Calculated properties

TiPtCu₂ in P2₁/m / PET-OMat-S (machine-learned potential) / mean atomic volume 13.9 Å3/atom
Cs₂MgCl₄ in I4/mmm / DFT (PBEsol) / mean atomic volume 30.4 Å3/atom [observed: Cs2MgCl4 (Pnma): volume 34.72 Å³/atom (diffraction)]
Mo₃VSe₇Te in Cm / r2SCAN+D3(BJ)-ATM / mean atomic volume 21.1 Å3/atom
RbK₂Br₃ in P1 / MS0 / mean atomic volume 38.6 Å3/atom
ordered In₀.₂Al₀.₈As₀.₂P₀.₈ in Imm2 / hybrid DFT (HSE06) / mean atomic volume 21.8 Å3/atom
Sr₃AgIn in Cmcm / DFT (PBEsol) / mean atomic volume 34.5 Å3/atom
Ti₂WCo₃Al₂Ge in Pm / DFT (r2SCAN) / mean atomic volume 13.5 Å3/atom
HfNb₂MoC₄ in C2/m / PET-MAD-S 1.6 (machine-learned potential) / mean atomic volume 11.2 Å3/atom